DFT results

Formula, Symmetry, Case, Functional, Volume [Å³/atom], experiment
monoclinic WGeSiO6, P2, +1.5% uniaxial strain along [001], MACE-MPA-0 (machine-learned potential), 18, -
tetragonal ordered InP0.2As0.8, I-4, -, DFT-LDA, 27, -
tetragonal Sr2TiPbO6, I4/m, -, MACE-MPA-0 (machine-learned potential), 14, -
face-centered cubic palladium, -, -3% biaxial strain in the (001) plane, GFN1-xTB (tight binding), 16, unstrained Pd (Fm-3m): volume 14.71 Å³/atom (diffraction)
trigonal YLuAl2O6, P-3m1, -, r2SCAN meta-GGA, 12, -
HfTi3S4O4, Cmmm, -, DFT (PBE), 15, -
monoclinic RuNiSi2, P21, -1% uniaxial strain along [001], MACE-MPA-0 (machine-learned potential), 12, -
orthorhombic ordered Mg0.4Zn0.6O, Imm2, -2% uniaxial strain along [100], DFT (PBEsol), 12, -
tetragonal ordered Ge0.5Si2.5N4, I-4, +1.5% biaxial strain in the (100) plane, PET-MAD-S 1.6 (machine-learned potential), 10, -
triclinic Na2AgCoO3, P-1, -, PBE+U, 14, -
In3TeSeS, Cm, at 3 GPa, SevenNet-0+D3(BJ) (machine-learned potential), 28, -
SiO2, C2, +2% biaxial strain in the (001) plane, CHGNet 0.3.0+D3(BJ) (machine-learned potential), 17, unstrained SiO2 (P3221): volume 12.55 Å³/atom (diffraction)
tetragonal LaInAs, I41md, -, PET-OMat-S (machine-learned potential), 29, -
cubic Hf3NbC4, Pm-3m, at 16 GPa, DFT (PBE), 12, -
monoclinic lanthanum niobate, P21/c, -, DFT (PBE), 14, LaNbO4 (C2/c): volume 13.95 Å³/atom (diffraction)
hexagonal Re3Sb2S3, P-62m, -, DFT (PBE), 19, -